{"formula": "Ni3Ga2Al", "sg": "P4/mmm, No. 123", "xc": "r2SCAN", "heat of formation [eV/atom]": -0.47}
{"formula": "Ca4AsS2Cl", "sg": "I4/mmm, No. 139", "xc": "r2SCAN+D3(BJ)", "mean high-frequency relative permittivity": 5.233, "static refractive index n(0) averaged over directions": 2.288}
{"formula": "MgHg2Zn2Te5", "sg": "Imm2, No. 44", "xc": "r2SCAN", "cell volume per atom [Å^3/atom]": 32.3}
{"formula": "VMo", "sg": "P4/nmm, No. 129", "xc": "PBEsol", "compression modulus [GPa]": 239}
{"formula": "Na3ScP2O8", "sg": "C2/m, No. 12", "xc": "r2SCAN", "heat of formation [eV/atom]": -2.75}
{"formula": "Nb2Co", "sg": "I4/mcm, No. 140", "xc": "TM", "cell volume per atom [Å^3/atom]": 15.3}
{"formula": "MgV2Br6", "sg": "C2/m, No. 12", "case": "using the MgV2Cl6 cell parameters", "xc": "r2SCAN+D3(BJ)", "largest single-site spin moment (m_max) [Bohr magnetons]": 2.641}
{"formula": "InN", "sg": "F-43m, No. 216", "experiment": "InN (P63mc): volume 15.39 Å³/atom (diffraction)", "xc": "GFN1-xTB (tight binding)", "cell volume per atom [Å^3/atom]": 17.4}